When YBi2O4Br (space group P4/mmm) is calculated with rev-vdW-DF2, the mean atomic volume is 17.4 A^3/atom. Experimentally, YBi2O4Br (P4/mmm) has a volume of 17.10 Å³/atom (diffraction).
When ScAl3C2O2 (space group R-3m, #166) is calculated with r²SCAN, the mean atomic volume is 10.8 A^3/atom.
When KNaAsP2 (space group Fmmm, #69) is calculated with r²SCAN+rVV10, the mean atomic volume is 24.8 A^3/atom.
When K2PdP2 (space group Cmcm, #63) is calculated with r²SCAN+rVV10, the mean atomic volume is 25.7 A^3/atom. In the lab, K2PdP2 (Cmcm) shows a volume of 26.05 Å³/atom (diffraction).
When Ca5Ge5H2Br14 (space group P3m1, #156) is calculated with vdW-DF-cx, the mean atomic volume is 29.4 A^3/atom.
We ran r²SCAN on PtBiSb (space group P2_13, #198) and found that its mean atomic volume is 24.4 A^3/atom.
When ZnAl (space group P4/nmm, #129) is calculated with r²SCAN, the mean atomic volume is 15.2 A^3/atom.
We ran r²SCAN+rVV10 on BaBiPo8 (space group R-3m, #166) and found that its mean atomic volume is 38.4 A^3/atom.
We ran r²SCAN+rVV10 on CsZnAs (space group Cmce, #64) and found that its mean atomic volume is 31.9 A^3/atom.
We ran r²SCAN on YbPdPb (space group P-62m, #189) and found that its mean atomic volume is 22.7 A^3/atom.
When BaPdIn (space group P2_13, #198) is calculated with r²SCAN, the mean atomic volume is 31.4 A^3/atom.
We ran r²SCAN+rVV10 on CsSnSb (space group Imm2) and found that its mean atomic volume is 40.4 A^3/atom.